First-principles data

| formula | space group | system | functional | remark | result | observed |
|---|---|---|---|---|---|---|
| diamond cubic Sn | - | substitutional Y impurity (Y_Sn), on 1 of 32 sublattice sites | vdW-DF-cx | doubtful | substitution energy 0.94 eV | - |
| WAs2 | C2/m, monoclinic | Pt at the W position (Pt_W), dopant: Pt, 16.7% | MS2 | - | density of states within about 0.4 eV of the Fermi level 0.414 states/eV per atom | - |
| LuScS2Br2 | - | sheet | N12-SX | doubtful | ionization energy 7.30 eV | - |
| BaZrN2 | P4/nmm, tetragonal | (100) facet, d_slab = 10.3 Å | hybrid DFT (HSE06) | - | ionization energy 3.21 eV | - |
| SrCa2Zn9 | C2/m | Hg substituting for Zn (site 3 of 3), 1 in 27 | PET-OMat-S (machine-learned potential) | - | substitution energy -0.03 eV | - |
| MgIn2Ga | I-4m2, tetragonal | - | SevenNet-l3i5 (machine-learned potential) | without LO-TO splitting | top optical phonon 151 cm-1 | - |
| PdNiGe | P4/nmm, tetragonal | Au at the Ni position (Au_Ni), on 1 of 8 sublattice sites | vdW-DF | - | density of states within about 0.4 eV of the Fermi level 0.332 states/eV per atom | - |
| IrNi5 | Cm, monoclinic | (010) facet, d_slab = 6.4 Å | DFT (r2SCAN) | - | surface energy 2.43 J/m2 | - |
| HfRhAs | Pnma, orthorhombic | (010) facet, d_slab = 7.8 Å | optB86b-vdW | doubtful: it includes the strain energy of another functional's geometry | surface energy 2.14 J/m2 | - |
| Au4GaSnSb2 | I4/mmm, tetragonal | neutral Sb-on-Au antisite (Sb_Au) (next to 1 Ga, 4 Sb and 1 Sn), pure-element reservoirs, 32-atom supercell | DFT (r2SCAN) | doubtful | defect formation energy 0.19 eV | - |
| Ba2SrFe3O9 | P-3m1, trigonal | - | DFT-PBEsol | - | volume 11.4 Å³/atom | - |
| In3Al3As4Sb2 | Cm, monoclinic | neutral interstitial O atom (O_i), pure-element reservoirs, 36-atom supercell | DFT (r2SCAN) | - | defect formation energy -1.91 eV | - |
| BeCdSSe | P3m1, trigonal | (11-20) facet, d_slab = 17.1 Å | DFT (LDA) | doubtful: it includes the strain energy of another functional's geometry | surface energy 0.09 J/m2 | - |
| Sm2CN2O2 | P-3m1, trigonal | (11-20) facet, d_slab = 9.5 Å | MACE-MPA-0 (machine-learned potential) | - | surface energy 0.97 J/m2 | - |
| RbK3Au2Sb2 | Pm, monoclinic | neutral Rb monovacancy (V_Rb), pure-element reservoirs, 32-atom supercell | DFT (r2SCAN) | doubtful: it includes the strain energy of another functional's geometry | defect formation energy 1.61 eV | - |
| WTiSiGe3 | C2, monoclinic | (100) facet, d_slab = 6.3 Å | MGGAC | - | work function 4.62 eV | - |
| MgRh2Ni | I-4m2, tetragonal | - | SevenNet-l3i5 (machine-learned potential) | without LO-TO splitting | top optical phonon 274 cm-1 | - |
| Ta5Nb4Pd | P4/mmm | (110) surface, 9.3 Å film | DFT (r2SCAN) | - | mean distance to the nearest neighbour 2.732 Å; distance between the film's outermost nuclei 6.998 Å; shortest distance between two atoms 2.671 Å | - |
| LaCoAl6 | P4/mmm, tetragonal | Ge at the Al position (Ge_Al) (5-fold site), on 1 of 24 sublattice sites | DFT (r2SCAN) | - | density of states within about 0.4 eV of the Fermi level 0.358 states/eV per atom | - |
| W3CoNiAl3 | P-62c, hexagonal | - | SevenNet-0 (machine-learned potential) | - | volume 14.5 Å³/atom | - |
| In4TeS3 | Pm, monoclinic | Sb at the Te position (Sb_Te), on 1 of 4 sublattice sites | r2SCAN+SOC | doubtful: it includes the strain energy of another functional's geometry | substitution energy 1.54 eV | - |
| SrGeN2 | I-42d, tetragonal | - | PET-OMat-S (machine-learned potential) | - | shear modulus (Hill average) 48.64 GPa; Young's modulus (Hill average) 126.0 GPa; elastic constant C11 240.4 GPa; elastic constant C12 62.85 GPa; elastic constant C13 78.17 GPa; elastic constant C33 95.66 GPa | - |
| MgY2S3 | I4/mmm, tetragonal | - | MACE-MPA-0 (machine-learned potential) | - | elastic constant C44 30.34 GPa; Poisson's ratio (Hill average) 0.278; longitudinal speed of sound in a polycrystal 6.005 km/s; transverse speed of sound in a polycrystal 3.330 km/s; elastic Debye temperature 404.0 K | - |
| Pd5Sn | R32 | neutral Sn vacancy, 24-atom cell | DFT (r2SCAN) | - | density of states within about 0.4 eV of the Fermi level 1.072 states/eV per atom | - |
| Ti2MoBi | P4/mmm | neutral Mo-on-Ti antisite, 32-atom cell | DFT (LDA) | - | density of states within about 0.4 eV of the Fermi level 0.815 states/eV per atom | - |
| BeCd4Se4S | I-4, tetragonal | - | DFT-PBEsol | - | elastic constant C33 76.85 GPa; elastic constant C44 28.92 GPa; highest zone-centre vibration of the computed cell 460.9 cm⁻¹; energy of mixing from BeCd4Se5 and BeCd4S5 in the I-4 structure 4.527 meV/atom; Poisson's ratio (Hill average) 0.342; longitudinal speed of sound in a polycrystal 3.989 km/s | - |
| ZrTeSe4 | C2/m, monoclinic | two-dimensional (2D) nanosheet, layer number N = 1 | r2SCAN+rVV10 | - | ionization energy 5.83 eV | - |
| Mg3Rh2Zn4 | C2/m, monoclinic | (100) facet, d_slab = 12.5 Å | r2SCAN+SOC | - | density of states within about 0.2 eV of the Fermi level 0.318 states/eV per atom | - |
| LaPt2PdSi2 | P-3m1, trigonal | (11-20) facet, d_slab = 10.5 Å | hybrid DFT (HSE06) | doubtful: it includes the strain energy of another functional's geometry | surface energy 1.48 J/m2 | - |
| SnO | P2_12_12_1, orthorhombic | - | DFT-PBEsol | - | computed band gap 0.58 eV | SnO (P4/nmm): band gap 0.7 eV (indirect, optical absorption) |
| ThCdNAs | R-3m, rhombohedral | C at the N position (C_N), on 1 of 8 sublattice sites | hybrid DFT (HSE06) | doubtful: it includes the strain energy of another functional's geometry | substitution energy 3.90 eV | - |
| Zn3V2O8 | Cmce | Ca substituting for V, 1 in 4 | DD-PBE0 | doubtful: the moment doesn't fit the electron count, so bands are partly filled on this k-mesh | computed widest gap near the Fermi level 1.834 eV; computed gap between filled and empty levels 0.000 eV; net spin moment of the cell 2 μB; largest spin moment on one atom 0.745 μB | undoped Zn3V2O8 (Cmce): band gap 2.96 eV (powder, UV-vis absorption edge with integrating sphere) |